First-principles data

| Crystal | Space group | Theory | Result | expt. |
|---|---|---|---|---|
| Ag3NbTe4 | P-43m, No. 215 | r2SCAN+rVV10 | magnetic moment 0.00 μB per atom | - |
| InSb2Te4 | R-3m, No. 166 | r2SCAN+rVV10 | spin polarization of the current (negative for minority spin) 0.00 %; vF (rms) 4.67 10⁵ m/s; lowest intraband plasma frequency over all polarization directions 2.79 eV; resistivity × mean free path (ρλ) 29.7 10⁻¹⁶ Ω m²; minimum ρλ over the transport axes 29.4 10⁻¹⁶ Ω m²; worst-axis ρλ product 30.3 10⁻¹⁶ Ω m² | - |
| Ca2Ga3Ge | Pmm2, No. 25 | r2SCAN, from the optical spectrum | plasma frequency of the conduction electrons 3.51 eV | - |
| cubic Ti2C | - | r2SCAN+rVV10, with independent particles | 193 nm k value of the film 2.44; refractive index n of the film at 193 nm 1.84 | - |
| Hg2CdSeS2 | Imm2, No. 44 | r2SCAN+rVV10 | average volume per atom 26.5 Å^3/atom | - |
| La3Ni2B2N3 | I4/mmm, No. 139 | DFT-r2SCAN | lowest principal value of ρe-ph at room temperature from the r2SCAN functional 21.72 μΩ-cm; resistivity ratio of the least conductive to the most conductive direction at the r2SCAN level 3.29; r2SCAN electron-phonon resistivity at 77 K in the Ziman approximation 2.79 μΩ-cm; phonon-limited (1/ρ)(dρ/dT) at room temperature from r2SCAN 0.419 % per K; Drude momentum relaxation time at room temperature calculated with r²SCAN 9.7 fs; Drude plasma frequency calculated with r2SCAN 4.22 eV | - |
| Nb2AlC MAX phase | - | DFT-PBEsol | phonon-limited electrical resistivity at room temperature in the lowest-resistivity direction 11.95 μΩ-cm; ratio of the resistivity along the least conductive direction to that along the most conductive 4.55; resistivity due to phonon scattering at 77 K, calculated with Ziman's formula 1.53 μΩ-cm; phonon-limited temperature coefficient of resistivity α (300 K) 0.425 % per K; electron mean free time in the Drude model at room temperature 14.2 fs; unscreened plasma energy ħω_p calculated with the PBEsol functional 4.62 eV | - |
| KLaS2 | R-3m, No. 166 | DFT-HSE06 | computed VBM–CBM gap 3.48 eV | KLaS2 (R-3m): optical gap 3.82 eV (at room temperature, from the photoluminescence excitation spectrum, on a lightly Eu-doped single crystal) |